DFT results

Q: What does r2SCAN meta-GGA give for lithium triborate (space group I4̄2d, #122)?
A: The ΔE_f is -2.58 eV atom⁻¹.
As measured, LiB3O5 (orthorhombic, Pna21) has a formation enthalpy of -2335.9 kJ/mol (298 K).

Q: What does linear response in PBEsol give for inverse perovskite Sc₃InN?
A: The electron-phonon coupling constant λ is 0.16.

Q: What does r2SCAN meta-GGA give for Cs₂Mg(CO₃)₂ (space group R3̄m, #166)?
A: The average volume per atom is 15.9 Å³/atom.

Task: estimate the DFT (PBEsol) result for ScNbO4 (space group I41md).
Answer: average volume per atom 11.8 Å³/atom

Q: What does the Bethe-Salpeter equation (on r²SCAN's bands) give for KBa₄B₃P₆ (space group Im3̄m, #229) (gap: G0W0)?
A: The BSE binding energy of the lowest singlet exciton is 0.208 eV and the energy difference ΔE between the lowest bright exciton and the lowest singlet state is 38 meV.

Task: estimate the the Bethe-Salpeter equation (on r²SCAN's bands) result for BPO4 (space group Pc) (gap: G0W0).
Answer: BSE binding energy of the lowest singlet exciton 1.237 eV, splitting between the lowest singlet and the lowest bright exciton 661 meV, splitting between the lowest singlet and the first non-dark singlet 402 meV and singlet–triplet exchange splitting of the lowest exciton 323.6 meV

Task: estimate the r2SCAN meta-GGA result for BaAcTl₂ (space group Amm2, #38).
Answer: net magnetic moment μ 0.00 Bohr magnetons per atom

Q: What does r²SCAN, fully quasi-harmonic give for lanthanum hexaboride (space group Pm3̄m, #221)?
A: The α_V/3 at 300 K (r2SCAN, full QHA) is 5.3 ppm/°C.
In experiments on it, the linear thermal expansion coefficient is 6.4 10⁻⁶/K (cubic, ceramic).

Task: estimate the r²SCAN+rVV10 result for Sn2TeSe (space group Ama2).
Answer: theoretical band gap E_g 0.38 eV

Q: What does r²SCAN+rVV10 give for CuI₇ (space group P1, #1)?
A: The net magnetic moment μ is 0.00 Bohr magnetons per atom.

Task: estimate the r2SCAN meta-GGA result for the (110) facet of zinc telluride.
Answer: ionization potential (IP) 5.40 eV
Measurements on the (110) surface of ZnTe (F-43m) find an ionisation energy of 5.76 eV ((110) face).

Q: What does HSE06 hybrid DFT give for Hg₃SnF₆ (space group C2/m, #12)?
A: The theoretical band gap E_g is 2.82 eV.

Q: What does r²SCAN+rVV10 give for LaI₅ (space group P2₁/m, #11)?
A: The net magnetic moment μ is 0.00 Bohr magnetons per atom.

Q: What does r²SCAN, from the optical spectrum give for MgGe (space group P4/mmm)?
A: The Drude plasma frequency is 10.13 eV.

Task: estimate the r2SCAN meta-GGA result for Zr5Ga4 (space group P63/mcm).
Answer: ρ_calc 6.99 g cm⁻³, energy relative to competing phases 51 meV per atom, cohesive energy 5.04 eV atom⁻¹ and DOS at the Fermi level 0.95 per eV per atom

Q: What does r2SCAN meta-GGA give for TmZn5 (space group P6/mmm)?
A: The average volume per atom is 16.2 Å³/atom.